Simulation summary

We ran B3LYP on CaNaAsO₄ in Pnma, no. 62 ((001) biaxial strain, ε = +4.5%) and found that its calculated Eg is 5.54 eV.
We ran HSEsol on InGaCdO₄ (indium gallium cadmium oxide) in R3m, no. 160 (keeping the InGaZnO₄ lattice) and found that its calculated Eg is 2.41 eV.
We ran optB88-vdW on CoCu₃Al₈ intermetallic in C2, no. 5 and found that its calculated Eg is 0.00 eV.
When Mg₂GeSiO₆ in R3, no. 146 ((0001) biaxial strain, ε = -1%) is calculated with HSE06@PBE, the calculated Eg is 6.75 eV.
When corundum-type Ga₂O₃ (at 15 GPa) is calculated with GGA-PBEsol, the calculated Eg is 3.31 eV. When Ga2O3 (α, corundum, R-3c) at ambient pressure is measured, the band gap is 5.1 eV.
We ran GLLB-SC on Ba₂PCl in R3̄m, no. 166 (+1.5% axial strain in the [11̄00] direction) and found that its calculated Eg is 2.52 eV.
We ran LAK on Pd₃Bi₂Te₂ (palladium bismuth telluride) in R3̄m, no. 166 and found that its calculated Eg is 0.00 eV.
We ran GGA-PBEsol on HfSiC2 in P3m1 and found that its calculated Eg is 1.19 eV.
When TlGeI₃ in R3m, no. 160 is calculated with GLLB-SC, the calculated Eg is 1.57 eV.
We ran PBE0 on Bi2PbZrO6 in Pmm2 and found that its calculated Eg is 2.57 eV.
When Ga2AlP3 in Cm (Cm order with 44% unlike pairs) is calculated with SCAN, the calculated Eg is 1.82 eV.
We ran AM05 on Cs₄SnWCl₁₂ (cesium tin tungsten chloride) in P4/mmm, no. 123 and found that its calculated Eg is 0.00 eV.
When BiRuAl₂Se₆ (bismuth ruthenium aluminum selenide) in R3, no. 146 (at 5 GPa) is calculated with r²SCAN, the calculated Eg is 0.00 eV.
We ran GGA-PBEsol on TaVN₂ (tantalum vanadium nitride) in Pmm2, no. 25 and found that its calculated Eg is 0.00 eV.
We ran GGA-PBE on CdS (cadmium sulfide) in P6₃mc, no. 186 (keeping the CdSe lattice) and found that its calculated Eg is 0.91 eV. In experiments on unstrained CdS (hexagonal (wurtzite), P63mc), the band gap is 2.44 eV (powder, UV-Vis diffuse reflectance).
When Y2InGaO6 in P-6m2 (+2% biaxial strain in the (0001) plane) is calculated with PBE0@PBE, the calculated Eg is 4.62 eV.
We ran HSE06@PBE on Ge₂Y₂Te₅ in P3̄m1, no. 164 ((0001) biaxial strain, ε = -1.5%) and found that its calculated Eg is 1.29 eV.
When ordered GaSe₀.₂₅S₀.₇₅ in Pm, no. 6 is calculated with PBE+SOC, the calculated Eg is 1.82 eV.
We ran HSEsol on a 2D sheet of ordered Mo₀.₇₅W₀.₂₅Se₂ (remark: doubtful: the gap is so narrow that the bands may be crossed or inverted) and found that its calculated Eg is 0.06 eV.
We ran GGA-PBEsol on ordered In₀.₅Al₀.₅P in P3m1, no. 156 and found that its calculated Eg is 1.41 eV. When In0.5Al0.5P (alloy, F-43m) is measured, the smallest direct gap is 2.61 eV (film, 6e+17 carriers per cm³, p-type cladding layer in laser structure, photoreflectance).
When theta-TaN in P-6m2 (+0.8% uniaxial strain along [1-100]) is calculated with vdW-DF, the calculated Eg is 0.00 eV. Experiment gives unstrained TaN (ε, hexagonal, P-62m) a band gap of 0 eV (a metal, no gap).
When Ge3Sn3N8 in P-6 is calculated with HSE06@PBE, the calculated Eg is 1.99 eV.
We ran HSE06@PBE on Tl6TeO6 in R-3 (+2.25% uniaxial strain along [1-100]) and found that its calculated Eg is 2.31 eV.
When Zr₃Si₃N₈ in R3, no. 146 (-0.5% axial strain in the [0001] direction) is calculated with GGA-PBE, the calculated Eg is 2.45 eV.